## AgNCO in P21/m, Ga-on-Ag substitution, 1/8 substitution
rVV10 results
lattice parameter a: 3.321 angstrom
unit-cell edge length b: 6.666 angstrom
length of lattice vector c: 5.559 angstrom
average of the 2 shortest interatomic distances from the doping site: 2.494 angstrom
lattice volume change on a per-atom basis: 1.981 %

## CsGeBiBr6 in P312
LDA results
remark: doubtful: it includes the strain energy of another functional's geometry
formation energy from the elements: -1.19 eV atom⁻¹

## Pt in Fm-3m
r²SCAN results
lattice parameter a: 3.940 angstrom
mass per unit volume: 21.18 g/cm^3
mean nearest-neighbour (NN) spacing: 2.786 angstrom
shortest interatomic distance: 2.786 angstrom
experiment: a = 3.92 Å (fcc), density = 21.45 g/cm³ (pure)

## W7Ni6 in R-3m, (10-11) surface, 8.1 Å film
r²SCAN results
γ_surf: 3.20 J m⁻²

## Bi3AsSe2 in C2/c, neutral Se vacancy (site 2 of 2), 36-atom cell
LDA results
DOS near EF (about ±0.4 eV): 0.402 states/eV per atom

## rock-salt CdS in Fm-3m, Gd substituting for Cd, 1 in 16
optPBE-vdW results
remark: doubtful
substitution energy E_sub: -3.87 eV

## Zr6AlC4 in P21/m, neutral Al vacancy, 44-atom cell, from the pure elements
r²SCAN results
ΔEf: 2.24 eV

## InAs in P42/mnm
HSE06 results
calculated direct gap Eg,dir: 0.481 eV
experiment: InAs (F-43m): band gap = 0.35 eV (298 K)